Computed values

Within r²SCAN+SOC, Sc2LiGa3 (P3m1) is found to have a volume of 18 Å³/atom.
the V-Rh compound VRh (P2/m) (+1% (001) biaxial strain) was studied in r²SCAN+SOC, where its volume equals 14 Å³/atom. In experiments on unstrained VRh (P4/mmm), the volume is 13.58 Å³/atom (diffraction).
Within PET-OMat-S+D3(BJ) (machine-learned potential), GeF4 (I-43m) (pressure: 6 GPa) is found to have a volume of 13 Å³/atom.
the Ir-Au-Sn compound IrAuSn4 (P4/mmm) was studied in PET-OMat-S (machine-learned potential), where its volume equals 24 Å³/atom.
Within DFT (PBEsol), the Ta-Cu-In compound Ta2Cu2In (I4/mmm) is found to have a volume of 16 Å³/atom.
Within MACE-MPA-0 (machine-learned potential), the Ta-Ru-Cu compound TaRuCu4 (F-43m) is found to have a volume of 13 Å³/atom.
Within PET-OMAD-S (machine-learned potential), GaBP2 (P3m1) (+1.6% biaxial strain in the (10-10) plane) is found to have a volume of 16 Å³/atom.
KAuO2 (potassium gold oxide) (Cmcm) (+0.75% (001) biaxial strain) was studied in r2SCAN meta-GGA, where its volume equals 19 Å³/atom. Measurements on unstrained KAuO2 (Pmmm) find a volume of 15.75 Å³/atom (diffraction).
Within r2SCAN meta-GGA, Fe2AlSi (iron aluminum silicide) (P4/mmm) is found to have a volume of 11 Å³/atom.
PdTeSe4 (C2/m) was studied in r²SCAN+rVV10, where its volume equals 24 Å³/atom.
Within HSE06 hybrid DFT, CdZn3S3Te (P3m1) (-0.75% axial strain in the [1-100] direction) is found to have a volume of 23 Å³/atom.
Cs4Zn4AsP3 (Imm2) was studied in HSE06 hybrid DFT, where its volume equals 29 Å³/atom.
the Zr-Au-Ag compound Zr2AuAg (P4mm) was studied in AM05, where its volume equals 19 Å³/atom.
Ba3Ta2O8 (R-3m) was studied in HSE06 hybrid DFT, where its volume equals 18 Å³/atom.
Within r²SCAN+SOC, CaPtPb2O6 (Cmmm) (at 5 GPa) is found to have a volume of 14 Å³/atom.
CuO (copper oxide) (P3m1) was studied in r2SCAN meta-GGA (remark: doubtful: a missing or small moment may come from starting with too little spin, or none), where its volume equals 11 Å³/atom. As measured, CuO (C2/c) has a volume of 10.13 Å³/atom (diffraction).
Within DFT (PBEsol), Ag2MnPbTe4 (silver manganese lead telluride) (I-42m) is found to have a volume of 32 Å³/atom.
MnTe (manganese telluride) (Cmc2_1) (-2.4% (100) biaxial strain) was studied in r2SCAN meta-GGA, where its volume equals 31 Å³/atom. As measured, unstrained MnTe (P63/mmc) has a volume of 24.89 Å³/atom (diffraction).
Within TPSS, LuScGe2 (lutetium scandium germanide) (Amm2) is found to have a volume of 19 Å³/atom.
Sr2CN2O (R-3m) was studied in DFT (PBEsol), where its volume equals 17 Å³/atom.
Ag2AsS3 (Imm2) was studied in TM (remark: doubtful: it relaxed to a cell whose proportions differ from the given one's by over 8%), where its volume equals 22 Å³/atom.
Within vdW-DF2, the La-Ti-Ir compound LaTi2Ir2 (I4/mmm) is found to have a volume of 22 Å³/atom.
Within HSE06+D3(BJ), β-C2H2O4 (pressure: 3 GPa) is found to have a volume of 8 Å³/atom. In the lab, C2H2O4 (P21/c) at ambient pressure shows a volume of 9.65 Å³/atom (192 K, diffraction).
NbMoCN (R3m) (at 2.5 GPa) was studied in DFT (PBEsol), where its volume equals 10 Å³/atom.
Ti3Pt2PdZn2Al (Amm2) was studied in HSE06 hybrid DFT, where its volume equals 15 Å³/atom.
Within PET-OMAD-S (machine-learned potential), Ti2Hf3WC3 (P3m1) is found to have a volume of 14 Å³/atom.
BaSr3O4 (barium strontium oxide) (Pm-3m) was studied in DFT (PBEsol), where its volume equals 18 Å³/atom.
Within DFT (PBEsol), Pb2HgSnTe4 (R3m) is found to have a volume of 31 Å³/atom.
BaAgSbSe3 (P2_1/m) was studied in r2SCAN meta-GGA, where its volume equals 28 Å³/atom.
Within HSE06 hybrid DFT, Ga2Al5As2Sb5 (R3m) is found to have a volume of 27 Å³/atom.
LuAsTe (P4/nmm) was studied in MACE-MPA-0 (machine-learned potential), where its volume equals 24 Å³/atom.
alpha-MoB2 (P6/mmm) was studied in DFT (PBEsol), where its volume equals 9 Å³/atom. Experimentally, MoB2 (P6/mmm) has a volume of 8.14 Å³/atom (diffraction).